Ho2AlGe2 (Immm) by DFT-r2SCAN => volume per atom 20.9 Å³/atom
TaIr$_{2}$AlSb$_{2}$ (I$\bar{4}$2d) by r2SCAN+rVV10 => volume per atom 19.3 Å³/atom
MnAuB (Cmcm) by DFT-r2SCAN => volume per atom 12.1 Å³/atom
Al$_{4}$As$_{6}$O$_{21}$ (P$\bar{6}$2c) by DFT-r2SCAN => volume per atom 15.8 Å³/atom
Y$_{2}$Pt (Pnma) by DFT-r2SCAN => volume per atom 25.2 Å³/atom
alpha-hafnium tungstate by DFT-r2SCAN => volume per atom 17.5 Å³/atom
Ta2NbVC4 (Pmmn) by DFT-r2SCAN => volume per atom 10.7 Å³/atom
gallium arsenate (Imma) by DFT-HSE06 => volume per atom 12.7 Å³/atom [expt.: GaAsO4 (P3121): volume 13.63 Å³/atom (293 K, diffraction)]